Computed values

gallium(III) oxide (Pnma, no. 62) | PBEsol (remark: doubtful: the cells may differ in a second way, such as a distortion that only some of them made, so their differences needn't come from the stated change) | low-frequency dielectric constant 9; vs expt.: Ga2O3 (C2/m): static permittivity = 10.2
Cs2AuAs (Cmcm, no. 63), -1.5% equibiaxial strain in (001) | PBEsol (remark: doubtful) | low-frequency dielectric constant 15
ordered Zr0.75Ti0.25O2 (P-43m, no. 215) | PBEsol | low-frequency dielectric constant 31
Rb2Na2ZrS3Se (P1, no. 1), with the lattice vectors of Cs2Na2ZrS3Se | PBEsol | low-frequency dielectric constant 7
KNaCu2Br4 (I222, no. 23) | PBEsol | low-frequency dielectric constant 7
rubidium dichloroiodide (P6_3/mmc, no. 194) | GAM | low-frequency dielectric constant 6
KIrS2 (R3m, no. 160) | PBEsol (remark: doubtful) | low-frequency dielectric constant 11
Sr2Li2SSeF2 (P4mm) | PBEsol | low-frequency dielectric constant 11
2H-gallium(III) phosphide, +1.5% equibiaxial strain in (10-10) | PBEsol (remark: doubtful) | low-frequency dielectric constant 13; vs expt.: unstrained GaP (cubic, F-43m): static permittivity = 11.1
ordered Al0.5In0.5O (I4mm, no. 107), -2% uniaxial strain parallel to [110] | PBEsol | low-frequency dielectric constant 10
trirutile magnesium tantalate, +1.5% equibiaxial strain in (001) | r2SCAN | low-frequency dielectric constant 33; vs expt.: unstrained MgTa2O6 (P42/mnm): static permittivity = 30.5 (powder, microwave dielectric measurement)
Cd2SiGeN4 (I-4, no. 82) | PBEsol | low-frequency dielectric constant 12